{"compound": "orthorhombic Cu-Al-Sn compound Cu3Al2Sn", "space_group": "Amm2, #38", "system": "on the lattice of Cu3In2Sn", "method": "DFT (r2SCAN)", "DOS within ~0.2 eV of EF [states/eV per atom]": 0.359}
{"compound": "hexagonal Mg-Ir-Pd-In compound Mg4IrPdIn2", "space_group": "P-6m2, #187", "method": "DFT (PBEsol)", "C33 [GPa]": 124.5, "C44 [GPa]": 23.31, "polycrystalline Poisson's ratio ν (Hill average)": 0.345, "speed of sound (longitudinal, polycrystalline) [km/s]": 4.277, "polycrystalline shear wave velocity [km/s]": 2.080, "θD from the mean sound velocity [K]": 259.4}
{"compound": "tetragonal Hf2FePtSb2 (hafnium iron platinum antimonide)", "space_group": "I-42d, #122", "system": "+1.2% biaxial strain in the (001) plane", "method": "r²SCAN+rVV10", "atomic volume [Å³ per atom]": 20.0}
{"compound": "tetragonal Fe-Al compound Fe8Al", "space_group": "I4/mmm, #139", "method": "PET-OMat-S (machine-learned potential)", "Hill shear modulus [GPa]": 77.94, "Young's modulus (Voigt–Reuss–Hill average) [GPa]": 196.3, "C11 [GPa]": 202.9, "C12 [GPa]": 108.4, "C13 [GPa]": 100.5, "C33 [GPa]": 199.3}
{"compound": "tetragonal Ti5Te4 (titanium telluride)", "space_group": "I4/m, #87", "system": "-3% uniaxial strain along [110]", "method": "GAM", "remark": "doubtful: the average over energy may be far from the value at the Fermi level itself, and can even change the other way", "DOS within ~0.2 eV of EF [states/eV per atom]": 0.794}
{"compound": "V3Si5C8", "space_group": "P3m1", "system": "on the lattice of Ta3Si5C8", "method": "PBEsol+DMFT", "maximum PM-phase persistent d-shell moment [μB]": 0.455, "largest instantaneous d-shell moment m_inst [μB]": 1.755, "quasiparticle mass renormalisation": 1.311}
{"compound": "monoclinic GaSbSeTe2", "space_group": "C2, #5", "method": "DFT (r2SCAN)", "DOS within ~0.2 eV of EF [states/eV per atom]": 0.163}
{"compound": "trigonal In4Ga2N3As3", "space_group": "P3m1, #156", "system": "+2.25% biaxial strain in the (0001) plane, other dimensions held", "method": "DFT (r2SCAN)", "average nearest-neighbor distance ⟨dNN⟩ [Å]": 2.286, "shortest As–neighbor distance in the first coordination shell [Å]": 2.411, "largest As–ligand distance in the first coordination shell [Å]": 2.700}
{"compound": "tetragonal NdBiSbO4Cl", "space_group": "I4/mmm, #139", "method": "PBEsol+SOC", "magnetization M [μB/atom]": 0.36}
{"compound": "monoclinic C7H8S", "space_group": "P21, #4", "system": "+2.4% biaxial strain in the (010) plane", "method": "rVV10", "computed minimum direct band gap [eV]": 3.400}
{"compound": "hexagonal Ti-V-Ir compound TiVIr6", "space_group": "P-6m2, #187", "method": "TPSS", "DOS within ~0.2 eV of EF [states/eV per atom]": 0.577}
{"compound": "tetragonal Mn-Ni-Al compound Mn4NiAl5", "space_group": "P4/mmm, #123", "method": "DFT (PBEsol)", "DOS within ~0.2 eV of EF [states/eV per atom]": 0.505, "spin polarization ratio near the Fermi energy [%]": -32.53, "largest local magnetic moment (spin contribution) [μB]": 2.222}
{"compound": "CaRhCoSnSi", "space_group": "Imm2", "method": "DFT (PBEsol)", "volumetric mass density [g/cm^3]": 6.508, "average nearest-neighbor distance ⟨dNN⟩ [Å]": 2.511, "lattice constant a [Å]": 4.065, "b-axis lattice constant [Å]": 4.074, "length of lattice vector c [Å]": 10.75, "average Ca-site bond length (22 nearest neighbors) [Å]": 3.491}
{"compound": "CaMnO2", "space_group": "P4/mmm", "method": "DFT (LDA)", "remark": "not the ground state", "DOS within ~0.2 eV of EF [states/eV per atom]": 0.353, "average Fermi velocity [10⁵ m/s]": 2.494, "spin polarization ratio near the Fermi energy [%]": -59.36, "largest local magnetic moment (spin contribution) [μB]": 3.002}
{"compound": "fct CoPt", "experimental value": "CoPt (phase not stated): band gap 0 eV (metallic, no gap)", "method": "PBEsol+SOC", "computed VBM–CBM gap [eV]": 0.00}
{"compound": "rhombohedral KRbSn2O3 (potassium rubidium tin oxide)", "space_group": "R-3m, #166", "method": "MACE-MPA-0 (machine-learned potential)", "compression modulus [GPa]": 23}
{"compound": "PbI2", "system": "sheet, -0.5% biaxial strain in its plane", "method": "rSCAN", "electron effective mass [m0]": 0.28}
{"compound": "wurtzite MnTe", "system": "-1% biaxial strain in the (10-10) plane", "experimental value": "MnTe (P63mc): band gap 2.4 eV (film, UV-Vis absorption)", "method": "LAK", "remark": "not the ground state", "computed VBM–CBM gap [eV]": 0.57}
{"compound": "tetragonal Pt5ZnP (platinum zinc phosphide)", "space_group": "P4/mmm, #123", "system": "at 5 GPa", "method": "OFR2", "atomic volume [Å³ per atom]": 14.6}
{"compound": "tetragonal Zr-Rh-Al compound ZrRhAl5", "space_group": "P4/mmm, #123", "system": "-1.6% biaxial strain in the (100) plane", "method": "DFT (r2SCAN)", "length of lattice vector c [Å]": 6.646, "volumetric mass density [g/cm^3]": 4.759, "average nearest-neighbor distance ⟨dNN⟩ [Å]": 2.581, "shortest Al–neighbor distance in the first coordination shell [Å]": 2.461, "largest Al–ligand distance in the first coordination shell [Å]": 2.940, "relative change in the (100) interplanar spacing [%]": 0.771}
{"compound": "monoclinic C10H10Br2N2Pd", "space_group": "C2/m, #12", "system": "-1% biaxial strain in the (100) plane", "method": "r²SCAN+rVV10", "atomic volume [Å³ per atom]": 11.6}
{"compound": "SnIn2Se2Te2", "space_group": "I-4m2", "method": "PET-OMat-S (machine-learned potential)", "E_form [eV per atom]": -0.27}
{"compound": "tetragonal La-Co-Sn compound LaCoSn6", "space_group": "P4/mmm, #123", "system": "at 1 GPa", "method": "r²SCAN+rVV10", "atomic volume [Å³ per atom]": 25.5}
{"compound": "Fe5Ir", "space_group": "Cmmm", "system": "at 2.5 GPa", "method": "DFT (PBEsol)", "lattice constant a [Å]": 4.025, "b-axis lattice constant [Å]": 8.611, "length of lattice vector c [Å]": 4.024, "volumetric mass density [g/cm^3]": 11.23, "average nearest-neighbor distance ⟨dNN⟩ [Å]": 2.451, "shortest Ir–neighbor distance in the first coordination shell [Å]": 2.492}
{"compound": "trigonal Hf2C (hafnium carbide)", "space_group": "P-3m1, #164", "system": "on the lattice of Ta2C", "method": "DFT (r2SCAN)", "average nearest-neighbor distance ⟨dNN⟩ [Å]": 2.188, "average Hf-site bond length (3 nearest neighbors) [Å]": 2.188}
{"compound": "triclinic C10H11NTe", "space_group": "P-1, #2", "method": "r²SCAN+D3(BJ)", "electron effective mass [m0]": 2.32}
{"compound": "MoC", "space_group": "F-43m", "method": "MS2", "DOS within ~0.2 eV of EF [states/eV per atom]": 0.613, "average Fermi velocity [10⁵ m/s]": 3.674, "relative energy E_rel vs. the WC-type polymorph [meV atom⁻¹]": 698.8}
{"compound": "Co4Al2Si3Ge", "space_group": "Cm", "method": "DFT (r2SCAN)", "lattice constant a [Å]": 11.46, "b-axis lattice constant [Å]": 3.918, "length of lattice vector c [Å]": 6.794, "volumetric mass density [g/cm^3]": 6.029, "average nearest-neighbor distance ⟨dNN⟩ [Å]": 2.293, "β angle of the conventional unit cell [degrees]": 126.3}
{"compound": "SrAsH", "space_group": "R3m", "method": "r²SCAN-L", "atomic volume [Å³ per atom]": 22.2}
{"compound": "tetragonal WCr2PtN (tungsten chromium platinum nitride)", "space_group": "P4/mmm, #123", "method": "WC", "remark": "doubtful: it includes the strain energy of another functional's geometry", "E_form [eV per atom]": -0.42}
{"compound": "tetragonal Ti-Ni-Ag compound Ti4NiAg", "space_group": "P4/mmm, #123", "method": "rev-vdW-DF2", "DOS within ~0.2 eV of EF [states/eV per atom]": 0.718}
{"compound": "cubic MnFe2Si (manganese iron silicide)", "space_group": "Fm-3m, #225", "system": "+1% biaxial strain in the (001) plane", "method": "DFT (PBEsol)", "atomic orbital magnetic moment (most magnetic element) [μB]": 0.016, "E_strained − E_unstrained [meV atom⁻¹]": 0.171, "average in-plane stress (σxx + σyy)/2 (tensile > 0) [GPa]": 1.266}